DFT results

r2SCAN+D4 run on In2TeP in Imma, at 8 GPa finished: calculated bandgap = 0.0 eV
DFT (LDA) run on B3NP2 in Imm2, +3% biaxial strain in the (100) plane, other dimensions held finished: hole eff. mass (directional harmonic avg.) = 0.303 m_0
PBE+U run on CsNiF4 in P4/n finished: total magnetic moment per atom = 0.2 μ_B/atom
PET-MAD-S 1.6 (machine-learned potential) run on HfSiO4 in P-42_1m, at a pressure of 5 GPa finished: atomic volume = 10 Å^3/atom; vs experimental value: HfSiO4 (I41/amd) at ambient pressure: volume = 10.73 Å³/atom (diffraction)
MS2 run on SrFeCO2 in P4/mmm, spins alternating (110) planes (remark: doubtful: it includes the strain energy of another functional's geometry) finished: energy relative to the ferromagnetically initialized state = -113.8 meV per Fe atom
DFT-PBEsol run on Cd5S2SeTe2 in R3m, under uniaxial strain of -0.75% in the [0001] direction (remark: without LO-TO splitting) finished: maximum zone-center phonon frequency (no LO-TO splitting) = 277 cm⁻¹
DFT (LDA) run on ZrO2 in Pbcn finished: CBM effective mass = 1.37 m_0
DFT-PBE run on InGa2AlO6 in Cm, +1.6% isotropic strain within the (001) plane finished: atomic volume = 12 Å^3/atom
DFT-PBEsol run on NiVAs2 in Pmn21 finished: atomic volume = 14 Å^3/atom
DFT-PBEsol run on Si5CGe4 in R3m finished: density of states within about 0.2 eV of the Fermi energy = 0.099 states/eV per atom
EAM (force field) run on CoNiAl2 in P4/mmm finished: atomic volume = 13 Å^3/atom
DFT (r2SCAN) run on GeSiO4 in P321, -2.4% isotropic strain within the (0001) plane finished: hole eff. mass (directional harmonic avg.) = 2.104 m_0, E_strained − E_unstrained = 5.171 meV per atom, mean in-plane stress (negative in compression) = -1.772 GPa